First-principles data

At the PBEsol level, InLuSe₂ (No. 166) shows a hole mass (harmonic mean over directions) of 0.176 m_e, a shear modulus (Hill average) of 26.50 GPa, a Young's modulus (Hill average) of 66.28 GPa, an elastic constant C11 of 78.28 GPa and an elastic constant C12 of 20.15 GPa.
According to HSE06, NiLaMgSi₂ (No. 119) has a formation energy of -0.6 eV per atom.
According to PET-OMAD-S (machine-learned potential), Y₁₀PN (No. 10) (remark: without LO-TO splitting) has a highest zone-center phonon of 399 cm⁻¹.
At the PBEsol level, PNbO₄ (No. 63) shows a formation energy of -2.1 eV per atom.
At the PBEsol level, FePt2Ni (P4/mmm) (-2.25% uniaxial strain along [001]) (remark: without LO-TO splitting) shows a highest zone-center phonon of 243 cm⁻¹.
At the vdW-DF2 level, Al₂GaNP₂ (No. 44) shows a bulk modulus of 85 GPa.
At the EAM (force field) level, Ni₂PdCo (No. 160) (+2.4% biaxial strain in the (0001) plane) (remark: without LO-TO splitting) shows a highest zone-center phonon of 291 cm⁻¹.
At the PBEsol level, Cs2TiBr5I (I4mm) (-1% biaxial strain in the (110) plane) (remark: doubtful) shows a static dielectric constant of 9.
At the HSE06 level, BaLa2O3 (P-3m1) shows a volume of 18 Å³ per atom.
At the r2SCAN level, Pt₃CoO₆ (No. 65) (at 8 GPa) (remark: not the ground state) shows a volume of 11 Å³ per atom.
At the MACE-MPA-0 (machine-learned potential) level, Y₃Si₂N₃O₄ (No. 119) shows a bulk modulus of 207 GPa.
At the r2SCAN level, Co₂AgTa (No. 123) shows a phonon-limited resistivity at 300 K of 15 μΩ cm.
When Mg0.2Zn0.8O (wurtzite, P63mc) is measured, the band gap is 3.58 eV (film, 300 K, UV-Vis transmittance and reflectance). At the PBEsol level, MgZn4O5 (I4/mmm) (remark: doubtful: two programs disagree under PBEsol) shows a calculated band gap of 1.2 eV.
At the PBEsol level, CuLi₅O₄ (No. 12) (remark: doubtful) shows a hole mass (harmonic mean over directions) of 3.134 m_e.
According to r2SCAN, ScCa₂IO₆ (No. 146) (remark: without LO-TO splitting) has a highest zone-center phonon of 659 cm⁻¹.
At the TM level, Cu₂ScMg (No. 225) shows a calculated band gap of 0.0 eV.
According to r2SCAN, ordered Sn₀.₁₂₅Si₀.₈₇₅ (No. 160) (remark: doubtful: the gap is so narrow that the bands may be crossed or inverted) has a calculated band gap of 0.1 eV.
At the r2SCAN level, Zn₂AlMo₃V₆ (No. 71) shows a bulk modulus of 194 GPa.
Measurements on unstrained NbS (P-6m2) find a volume of 15.55 Å³/atom (diffraction). According to PBEsol, NbS (P-6m2) (-2% biaxial strain in the (10-10) plane) has a volume of 15 Å³ per atom.
According to PBEsol, TiMo₃C₂Ge₂ (No. 156) has a bulk modulus of 211 GPa.
According to r²SCAN0, Cd₆SSe₄Te (No. 156) has a calculated band gap of 1.7 eV.
At the MACE-MPA-0 (machine-learned potential) level, Sc₃CdC (No. 221) shows a longitudinal speed of sound in a polycrystal of 6.161 km/s, a transverse speed of sound in a polycrystal of 3.692 km/s and an elastic Debye temperature of 457.9 K.
According to PBEsol, Mg3ZnO4 (P4/mmm) has a lowest optical phonon at the zone centre (negative if imaginary) of 146.2 cm⁻¹, a mean lattice thermal conductivity at 300 K of 19.49 W/(m K), a lattice thermal conductivity across the c axis at 300 K of 21.78 W/(m K), a lattice thermal conductivity along the c axis at 300 K of 14.91 W/(m K) and a mean lattice thermal conductivity at 300 K with a single isotope of each element of 20.16 W/(m K).
At the LDA level, In2AuAg (Fm-3m) (on the lattice of Mg2AuAg) shows a calculated band gap of 0.0 eV.
At the HSE06 level, PbHg2MgTe4 (I-4) (on the lattice of CdHg2MgTe4) shows a calculated smallest direct gap of 1.986 eV.
According to HSE06, CaLiP (P63/mmc) (remark: without LO-TO splitting) has a highest zone-center phonon of 466 cm⁻¹.
At the r2SCAN level, In₃AuBa₂ (No. 8) (-3% biaxial strain in the (001) plane) shows a lowest optical phonon at the zone centre (negative if imaginary) of 35.55 cm⁻¹.
According to PBEsol, HfV3N2 (Amm2) has a lowest optical phonon at the zone centre (negative if imaginary) of -73.37 cm⁻¹.
According to PBEsol, Cs2Na3LiP2 (Pm) has a calculated band gap of 0.5 eV.
At the TM level, Mn₂YSiP (No. 107) shows a magnetic moment of 0.8 μB per atom.
At the PBEsol level, ordered In₀.₂₅Ga₀.₅Al₀.₂₅P (No. 115) (+1% biaxial strain in the (001) plane, other dimensions held) shows an energy relative to the unstrained cell of 2.081 meV/atom and a mean in-plane stress, positive in tension of 1.728 GPa.
At the HSE06 level, BeZnGeSiAs4 (I-4) (remark: without LO-TO splitting) shows a highest zone-center phonon of 512 cm⁻¹.